First-principles data

Task: estimate the PBEsol result for cubic TaMo$_{3}$ intermetallic (Fm$\bar{3}$m, no. 225).
Answer: volume 16 Å³/atom

When unstrained ZrN (Fm-3m) is measured, the volume is 11.99 Å³/atom (diffraction).
Task: estimate the LDA result for rocksalt zirconium mononitride (-0.8% biaxial strain in the (110) plane).
Answer: volume 11 Å³/atom

Task: estimate the PET-MAD-S 1.6 (machine-learned potential) result for tetragonal SrCd$_{4}$ intermetallic (I4/mmm, no. 139) (remark: doubtful: it relaxed to a cell whose proportions differ from the given one's by over 8%).
Answer: volume 27 Å³/atom

Q: What does r2SCAN-L give for Ni2AuGa (P4/mmm) (-2.4% biaxial strain in the (001) plane)?
A: The volume is 13 Å³/atom.

Q: What does r2SCAN+SOC give for trigonal In$_{4}$Al$_{2}$PSb$_{5}$ (P3m1, no. 156) (-3% biaxial strain in the (0001) plane)?
A: The volume is 30 Å³/atom.

Task: estimate the HSE06 result for cubic La$_{3}$AlO (lanthanum aluminum oxide) (Pm$\bar{3}$m, no. 221).
Answer: volume 25 Å³/atom

Q: What does r²SCAN give for orthorhombic RuAu$_{3}$ intermetallic (Cmmm, no. 65)?
A: The volume is 17 Å³/atom.

Q: What does PBEsol give for NbNi2Zn3 (P4/mmm)?
A: The volume is 13 Å³/atom.